We ran r²SCAN on Cu2La3 [I4/mmm] and found that its formation energy is -0.10 eV per atom.

Experimentally, TaS2 (P63/mmc) has a formation enthalpy of -354 kJ/mol, or -1.223 eV/atom (powder, Kubaschewski's thermochemical tables). We ran MACE-MPA-0 (machine-learned potential) on 2H-TaS2 [P63/mmc] (remark: doubtful: it includes the strain energy of another functional's geometry) and found that its formation energy is -1.05 eV per atom.

When VTlF8 [Amm2] is calculated with GGA-PBEsol, the formation energy is -2.31 eV per atom.

We ran SCAN on Ga2CuSbS2 [I-4m2] (remark: doubtful: it includes the strain energy of another functional's geometry) and found that its formation energy is -0.41 eV per atom.

When Fe3YBa2O8 [P4/mmm] is calculated with GAM (remark: doubtful: it includes the strain energy of another functional's geometry), the formation energy is -1.83 eV per atom.

We ran r²SCAN+SOC on HgPb2SeTe2 [Imm2] and found that its formation energy is -0.30 eV per atom.

When WZr3Ta4 [P4/mmm] is calculated with r²SCAN, the formation energy is 0.16 eV per atom.

We ran PBEsol+D3 on ZnHg5Se5Te [Pmm2] and found that its formation energy is -0.21 eV per atom.

In the lab, ZrSi (phase not stated) shows a formation enthalpy of -147.8 kJ/mol. We ran PET-OMat-S (machine-learned potential) on CrB-type zirconium monosilicide and found that its formation energy is -0.94 eV per atom.

We ran SevenNet-0 (machine-learned potential) on HgMg3S2Se2 [R3m] and found that its formation energy is -1.00 eV per atom.

In experiments on SnS (Pnma), the formation enthalpy is -102 kJ/mol. When stannous sulfide [P21/m] is calculated with r²SCAN+rVV10, the formation energy is -0.55 eV per atom.

When ZnHg3Cd2S6 [P3m1] is calculated with PET-OMat-S (machine-learned potential), the formation energy is -0.39 eV per atom.

When Mg2Zn3S4Se [I-4m2] is calculated with GGA-PBEsol, the formation energy is -1.00 eV per atom.

When InFe2S2 [I4/mmm] is calculated with AM05, the formation energy is -0.40 eV per atom.

When HfZrRh4 [F-43m] is calculated with HSE, the formation energy is -0.72 eV per atom.

We ran r²SCAN+rVV10 on SrAu5Zn [I-4m2] (remark: doubtful: it includes the strain energy of another functional's geometry) and found that its formation energy is -0.44 eV per atom.